Simulation summary

Calculations on rhombohedral Zr<sub>2</sub>Mg<sub>3</sub> (R-3m) (+3% biaxial strain in the (0001) plane, other dimensions held) with LDA (VWN) yield a density of states within about 0.2 eV of the Fermi level of 0.724 states/eV per atom. Calculations on δ′-Ti<sub>2</sub>N (I4<sub>1</sub>/amd) (+2% biaxial strain in the (001) plane) with DFT-LDA yield a density of states within about 0.2 eV of the Fermi level of 0.452 states/eV per atom, an energy relative to the unstrained cell of 14.82 meV/atom and a mean in-plane stress, positive in tension of 9.186 GPa. With BEEF-vdW, we obtain for Sr2Cu2In (Immm) a density of states within about 0.2 eV of the Fermi level of 0.529 states/eV per atom. Calculations on SrLaAu2P2 (P-3m1) (-1.2% uniaxial strain along [11-20]) with DFT-LDA yield a density of states within about 0.2 eV of the Fermi level of 0.367 states/eV per atom. With WC, we obtain for orthorhombic ZnCuMg (Imma) a density of states within about 0.2 eV of the Fermi level of 0.240 states/eV per atom. Calculations on MgLaNi2P2 (P-3m1) (-1.5% biaxial strain in the (11-20) plane, other dimensions held) with HSE yield a density of states within about 0.2 eV of the Fermi level of 0.317 states/eV per atom, an energy relative to the unstrained cell of 6.717 meV/atom and a mean in-plane stress, positive in tension of -4.715 GPa. Calculations on orthorhombic Al<sub>2</sub>Cu (Cmmm) with WC yield a density of states within about 0.2 eV of the Fermi level of 0.352 states/eV per atom. Calculations on hexagonal Pd<sub>2</sub>La<sub>2</sub>GeAs (P-6m2) with HSEsol+SOC yield a density of states within about 0.2 eV of the Fermi level of 0.453 states/eV per atom. With WC, we obtain for hexagonal Ru<sub>5</sub>Ta (P-62m) a density of states within about 0.2 eV of the Fermi level of 1.050 states/eV per atom. With HSE06+D3(BJ), we obtain for trigonal ZrHf<sub>2</sub>SeTe<sub>5</sub> (P3m1) (at 4 GPa) a density of states within about 0.2 eV of the Fermi level of 0.210 states/eV per atom. Calculations on L12 Ni<sub>3</sub>Ge (-1.5% biaxial strain in the (111) plane) with r²SCAN (remark: doubtful: the average over energy may be far from the value at the Fermi level itself, and can even change the other way) yield a density of states within about 0.2 eV of the Fermi level of 0.567 states/eV per atom. Calculations on orthorhombic ZnLa (Imma) with r²SCAN yield a density of states within about 0.2 eV of the Fermi level of 0.820 states/eV per atom, a mean Fermi velocity of 4.002 10⁵ m/s, a Drude plasma energy (mean over directions) of 4.266 eV and a resistivity times mean free path, ρλ (mean over directions) of 14.34 10⁻¹⁶ Ω m². With HISS+SOC, we obtain for La3CoSn (Pm-3m) (-0.8% biaxial strain in the (111) plane) a density of states within about 0.2 eV of the Fermi level of 0.572 states/eV per atom, an energy relative to the unstrained cell of 1.398 meV/atom and a mean in-plane stress, positive in tension of -0.954 GPa. Calculations on CuAl2-type Fe<sub>2</sub>B (at 16 GPa) with GGA-PBEsol yield a density of states within about 0.2 eV of the Fermi level of 0.919 states/eV per atom, a spin polarisation near the Fermi level of 7.66 % and a largest spin moment on one atom of 1.423 μB. Measurements on Fe2B (tetragonal CuAl2-type, I4/mcm) at ambient pressure find an ordered moment of 1.9 μB (for Fe). Calculations on Cu3Al5 (Cmm2) with DFT-LDA (remark: doubtful) yield a density of states within about 0.2 eV of the Fermi level of 0.317 states/eV per atom. Calculations on hexagonal Nb<sub>3</sub>WC<sub>4</sub> (P-6m2) with HSE yield a density of states within about 0.2 eV of the Fermi level of 0.559 states/eV per atom. With GFN1-xTB (tight binding), we obtain for tetragonal Si<sub>3</sub>C<sub>2</sub>Ge (I-4m2) a density of states within about 0.2 eV of the Fermi level of 0.079 states/eV per atom. With r²SCAN, we obtain for tetragonal AlMgY<sub>2</sub> (P4/mmm) (on the lattice of Y2ZnAl) a density of states within about 0.2 eV of the Fermi level of 0.552 states/eV per atom, a mean Fermi velocity of 3.401 10⁵ m/s, a Drude plasma energy (mean over directions) of 3.039 eV, a Drude plasma energy (in the basal plane) of 2.978 eV, a Drude plasma energy (along c) of 3.158 eV and a resistivity times mean free path, ρλ (mean over directions) of 22.74 10⁻¹⁶ Ω m². With vdW-DF2, we obtain for tetragonal Al<sub>2</sub>PtMo<sub>5</sub> (P-4m2) (on the lattice of Mo5CuAl2) a density of states within about 0.2 eV of the Fermi level of 0.760 states/eV per atom. With DFT-LDA, we obtain for MgHg2S3 (Immm) a density of states within about 0.2 eV of the Fermi level of 0.282 states/eV per atom. Calculations on cubic Ag<sub>7</sub>Pd (Fm-3m) with LDA+SOC yield a density of states within about 0.2 eV of the Fermi level of 0.249 states/eV per atom. With r²SCAN, we obtain for orthorhombic Ir<sub>5</sub>Ru (Cmmm) (+2% biaxial strain in the (001) plane) a density of states within about 0.2 eV of the Fermi level of 0.871 states/eV per atom, an energy relative to the unstrained cell of 22.19 meV/atom and a mean in-plane stress, positive in tension of 12.20 GPa. Calculations on Ti2Mo2CN3 (Imm2) with HSE yield a density of states within about 0.2 eV of the Fermi level of 0.418 states/eV per atom. With DFT-LDA, we obtain for tetragonal AlPd<sub>3</sub> (I4/mmm) a density of states within about 0.2 eV of the Fermi level of 0.501 states/eV per atom and a mean Fermi velocity of 4.928 10⁵ m/s.